Calculated properties

MS0 gives MgBeZn4S6 (magnesium beryllium zinc sulfide) (space group P3m1) a V/N of 19.3 Å3/atom.

PET-OMat-S+D3(BJ) (machine-learned potential) gives hexagonal dilithium peroxide (space group P6_3/mmc) (+2% biaxial strain parallel to (11-20)) a V/N of 8.1 Å3/atom. Experiment gives unstrained LiO (P63/mmc) a volume of 8.47 Å³/atom (diffraction).

HSE06 gives BeZn3TeS3 (space group R3m) a V/N of 20.5 Å3/atom.

SevenNet-0 (machine-learned potential) predicts that VFeCoGa intermetallic (space group F-43m) (-1.6% biaxial strain parallel to (001)) has a V/N of 11.8 Å3/atom.

r²SCAN+D3(BJ) predicts that YInGe2O7 (space group C2) has a V/N of 13.3 Å3/atom.

rVV10 gives ZrMoGeS6 (space group P3m1) a V/N of 20.4 Å3/atom.

SOGGA predicts that Ba4Si3O10 (space group I4/mmm) has a V/N of 11.9 Å3/atom.

PBEsol gives Be2CdZn2S5 (beryllium cadmium zinc sulfide) (space group R3m) a V/N of 18.1 Å3/atom.

SevenNet-0 (machine-learned potential) gives GdAlO3 (space group R-3c) a V/N of 10.6 Å3/atom. Experimentally, GdAlO3 (Pnma) has a volume of 10.38 Å³/atom (295 K, diffraction).

PET-OMat-S (machine-learned potential) gives K3HCl2 (space group P-3m1) (uniaxially strained by -0.75% along [11-20]) a V/N of 29.6 Å3/atom.

r²SCAN-L gives LaSi2 (lanthanum disilicide) (space group P6/mmm) a V/N of 21.6 Å3/atom.

rev-vdW-DF2 predicts that HfPt3S3Se5 (space group Pm) has a V/N of 21.6 Å3/atom.

HSE06 predicts that ordered Pt3Si0.5Ge1.5 (space group C2/m) has a V/N of 15.7 Å3/atom.

Tersoff (force field) predicts that ordered Ge0.25Si0.75 (space group Pmmn) (+3% biaxial strain parallel to (001)) has a V/N of 21.3 Å3/atom.

r2SCAN predicts that BaCF (space group C2/m) (-1.2% biaxial strain parallel to (001)) has a V/N of 21.3 Å3/atom.

MACE-MPA-0 (machine-learned potential) gives Ca2Al3InO8 (calcium aluminum indium oxide) (space group Pm) a V/N of 11.7 Å3/atom.

PET-MAD-S 1.6 (machine-learned potential) gives TiV2Si2 (space group P4/mbm) a V/N of 13.7 Å3/atom.

r²SCAN+SOC predicts that Cu2Ni intermetallic (space group Cmcm) has a V/N of 11.1 Å3/atom.

r2SCAN predicts that Ga3AlAs2Bi2 (space group Pmm2) has a V/N of 27.2 Å3/atom.

PET-OMat-S+D3(BJ) (machine-learned potential) predicts that Cd5HgS4Se2 (space group C2) has a V/N of 22.9 Å3/atom.

PET-MAD-S 1.6 (machine-learned potential) predicts that In5P2Sb3 (space group I-4m2) has a V/N of 31.0 Å3/atom.

r2SCAN predicts that Ga3Al4Sb7 (gallium aluminum antimonide) (space group I-4m2) has a V/N of 29.2 Å3/atom.

r2SCAN gives PbTa2O6 (lead metatantalate) (space group C2/m) a V/N of 14.9 Å3/atom.

r²SCAN+SOC gives La2GaSi (space group Pmc21) a V/N of 26.9 Å3/atom.